Calculations on TiPtSi in F-43m, no. 216 with r2SCAN (remark: without LO-TO splitting) yield a highest zone-center phonon of 295 cm⁻¹. With MACE-MPA-0 (machine-learned potential), we obtain for HfTiNiSi3 in Amm2, no. 38 (remark: without LO-TO splitting) a highest zone-center phonon of 317 cm⁻¹. Calculations on MgCdSSe in P3m1, no. 156 (pressurized to 1 GPa) with r2SCAN (remark: without LO-TO splitting) yield a highest zone-center phonon of 340 cm⁻¹. With r2SCAN, we obtain for Cu2Sb-type MnAlGe in P4/nmm, no. 129 (+2% (110) biaxial strain) (remark: without LO-TO splitting) a highest zone-center phonon of 320 cm⁻¹. With r2SCAN+D3(BJ)-ATM, we obtain for Ba4SeS5 in Cm, no. 8 (remark: without LO-TO splitting) a highest zone-center phonon of 427 cm⁻¹. Calculations on Ga3AlNSb3 in Pmm2 with HSE06 (remark: without LO-TO splitting) yield a highest zone-center phonon of 377 cm⁻¹. Calculations on YPdCu4 in R3m with PBEsol (remark: without LO-TO splitting) yield a highest zone-center phonon of 318 cm⁻¹. With LDA, we obtain for Zr2InAl in P4/mmm, no. 123 (remark: without LO-TO splitting) a highest zone-center phonon of 315 cm⁻¹. With HSE06, we obtain for Y2Se3 in R-3c (on the lattice of Sc2Se3) (remark: without LO-TO splitting) a highest zone-center phonon of 274 cm⁻¹. Calculations on Cd3ZnTe3S in Pmm2, no. 25 (-1% uniaxial strain parallel to [001]) with PET-OMat-S (machine-learned potential) (remark: without LO-TO splitting) yield a highest zone-center phonon of 243 cm⁻¹. Calculations on Sr2IrH5 in I4mm with SOGGA (remark: without LO-TO splitting) yield a highest zone-center phonon of 1949 cm⁻¹. With PBEsol, we obtain for GaB4As3PSb in P1, no. 1 (remark: without LO-TO splitting) a highest zone-center phonon of 698 cm⁻¹. Calculations on cubic spinel CdIn2O4 (-1% uniaxial strain parallel to [001]) with HSE06 (remark: without LO-TO splitting) yield a highest zone-center phonon of 612 cm⁻¹. Calculations on Ca2PCl in R-3m, no. 166 with PET-OMat-S (machine-learned potential) (remark: without LO-TO splitting) yield a highest zone-center phonon of 266 cm⁻¹. With PBEsol, we obtain for Ca3Cd2Cu2As4 in P-3m1 (-2.25% biaxial strain in the (11-20) plane, other dimensions held) (remark: without LO-TO splitting) a highest zone-center phonon of 246 cm⁻¹. With PBEsol, we obtain for Ba2LaRuO6 in R-3 (-2% uniaxial strain along [11-20]) (remark: not the ground state; without LO-TO splitting) a highest zone-center phonon of 729 cm⁻¹. With rVV10, we obtain for NbPt2S2Se4 in P3m1, no. 156 (remark: without LO-TO splitting) a highest zone-center phonon of 315 cm⁻¹. With r2SCAN, we obtain for Sc3FeO in Pm-3m, no. 221 (-1.5% (111) biaxial strain) (remark: without LO-TO splitting) a highest zone-center phonon of 481 cm⁻¹. Calculations on HgTe in P4_2/mnm, no. 136 with HSE06 (remark: without LO-TO splitting) yield a highest zone-center phonon of 138 cm⁻¹. In experiments on HgTe (zinc blende, F-43m), the highest zone-centre phonon is 116 cm⁻¹ (film, 1.5 K, resonant Raman scattering). With PBEsol, we obtain for ZrZnInAl in Pmmm, no. 47 (remark: without LO-TO splitting) a highest zone-center phonon of 302 cm⁻¹. With HSE06, we obtain for CdSc2O4 in P-42m, no. 111 (using the CdGa2O4 cell parameters) (remark: without LO-TO splitting) a highest zone-center phonon of 712 cm⁻¹. With PBEsol, we obtain for Sr2CaSnTe4 in P2/m, no. 10 (remark: without LO-TO splitting) a highest zone-center phonon of 180 cm⁻¹. With PBEsol, we obtain for MgBeGe2P4 in I-4, no. 82 (remark: without LO-TO splitting) a highest zone-center phonon of 533 cm⁻¹. Calculations on Na2LiAg3C6 in R32, no. 155 (+2.25% uniaxial strain parallel to [11-20]) with r2SCAN (remark: without LO-TO splitting) yield a highest zone-center phonon of 2010 cm⁻¹.